Computed values

formula; space group; functional; remark; result; experiment
triclinic F7MnSbZn; P1; r2SCAN+rVV10; -; "calculated density 4.80 g/cm³; signed distance to the hull of all other phases (positive above) 27 meV atom⁻¹; crystal binding energy relative to isolated atoms 4.05 eV atom⁻¹"; -
NbB4N4; P3m1; DFT-PBE; -; magnetic moment per atom 0.00 μB/atom; -
tetragonal Al2O12Sr3Te2; P-4m2; DFT (r2SCAN); -; "calculated density 5.63 g/cm³; signed distance to the hull of all other phases (positive above) 56 meV atom⁻¹; crystal binding energy relative to isolated atoms 5.11 eV atom⁻¹"; -
Li2BaGeS4; I-42m; hybrid DFT (HSE06); -; computed bandgap 3.25 eV; band gap = 3.66 eV (powder)
monoclinic Cs3Fe5O12; Pm; r2SCAN+U; -; average volume per atom 15.7 Å3/atom; -
perovskite CoF3Na; -; DFT (r2SCAN); -; "calculated density 3.98 g/cm³; crystal binding energy relative to isolated atoms 4.24 eV atom⁻¹"; -
tetragonal SbSmTe; P4/nmm; r2SCAN+rVV10; -; "calculated density 7.67 g/cm³; signed distance to the hull of all other phases (positive above) -110 meV atom⁻¹; electronic DOS g(E_F) 0.19 per eV per atom"; -
brucite Mg(OH)2; P-3m1; vdW-DF3-opt2; -; "calculated density 2.41 g/cm³; signed distance to the hull of all other phases (positive above) -17 meV atom⁻¹"; density = 2.39 g/cm³ (brucite)
tetragonal BiCaIO2; I4mm; r2SCAN+rVV10; -; formation energy per atom -2.03 eV atom⁻¹; -
SrCdHf2O6; R3; G0W0@r2SCAN (with r2SCAN's spin-orbit coupling added); -; "smallest direct bandgap in single-shot GW (G₀W₀) with spin–orbit effects 4.84 eV; computed minimum direct gap minus fundamental gap from G0W0 with spin-orbit coupling 0.07 eV"; -
monoclinic CoF4Na; P21/c; r2SCAN+U; -; "largest local moment 3.08 μ_B; J_s 0.00 T; energy of the lowest non-ferromagnetic order relative to the ferromagnetic state -65 meV per magnetic atom"; -
Mg4CoNi3Si4; Pm; the RPA on formation and cohesion (on PBEsol's orbitals); from ferromagnetic hcp Co; ACFDT-RPA formation energy -0.36 eV atom⁻¹; -
orthorhombic LuO3V; Pnma; DFT (r2SCAN); -; "calculated density 8.36 g/cm³; signed distance to the hull of all other phases (positive above) -14 meV atom⁻¹; crystal binding energy relative to isolated atoms 6.77 eV atom⁻¹"; -
thortveitite-type Cr2O7P2; -; r2SCAN+rVV10; -; "calculated density 3.64 g/cm³; signed distance to the hull of all other phases (positive above) 107 meV atom⁻¹; crystal binding energy relative to isolated atoms 5.42 eV atom⁻¹"; -
rhombohedral AlAsO3; R-3; hybrid DFT (HSE06); -; computed bandgap 5.11 eV; -
hexagonal CaGa2; P63/mmc; DFT (r2SCAN); -; magnetic moment per atom 0.00 μB/atom; -